{"compound": "silver aluminum diselenide (AgAlSe2)", "space_group": "P-4m2", "method": "HISS", "volume [Å³/atom]": 25, "expt.": "AgAlSe2 (I-42d): volume 23.83 Å³/atom (diffraction)"}
{"compound": "MoSiW2", "space_group": "Ama2", "method": "hybrid DFT (HSE06)", "volume [Å³/atom]": 15}
{"compound": "CrMn2Ta2Ti", "space_group": "C2/m", "method": "DFT (PBEsol)", "volume [Å³/atom]": 14}
{"compound": "V4FeW3", "space_group": "Im-3m", "method": "WC", "volume [Å³/atom]": 14}